compound & symmetry & functional & cell volume per atom [Å³ per atom] & experimental value \\
\hline
A15 Nb3Ga & Pm-3n & r2SCAN meta-GGA & 17.2 & volume = 17.21 Å³/atom (diffraction) \\
La2HfRuAs2O2 & P-4m2 & MACE-MPA-0 (machine-learned potential) & 19.0 & - \\
LaYIrGa & Amm2 & r2SCAN+SOC & 24.3 & - \\
ordered HfZrMo$_{0.5}$W$_{0.5}$Ir & P-4m2 & DFT-LDA & 16.9 & - \\
CaCd$_{2}$SbBr$_{3}$ & P4/mmm & DFT (PBEsol) & 29.4 & - \\
MnFe$_{3}$ & P4/mmm & DFT (PBEsol) & 10.8 & - \\
ordered Zr$_{0.5}$Ti$_{0.5}$N & P-3m1 & r2SCAN meta-GGA & 10.8 & - \\
SrRh$_{2}$As$_{2}$ & P2$_{1}$/c & DFT (PBEsol) & 19.5 & - \\
HfZrCoSi2 & C2/m & DFT (PBEsol) & 15.4 & - \\
ordered Sn$_{0.125}$Si$_{0.375}$Ge$_{0.5}$C & Fmm2 & PET-OMat-S (machine-learned potential) & 12.0 & - \\
ordered Zr$_{0.2}$Ti$_{0.8}$Fe & P4/mmm & EAM (force field) & 14.4 & - \\
MgZn3C4N8 & R-3m & DFT-LDA & 10.2 & - \\
CSi$_{3}$ & P-4m2 & r2SCAN meta-GGA & 14.7 & - \\
In3Al2Sb5 & Imm2 & HSE06 hybrid DFT & 32.6 & - \\
Zr6IrBi2 & P-62m & TM & 22.2 & - \\
TaNb$_{2}$Si$_{6}$ & C222 & DFT (PBEsol) & 14.4 & - \\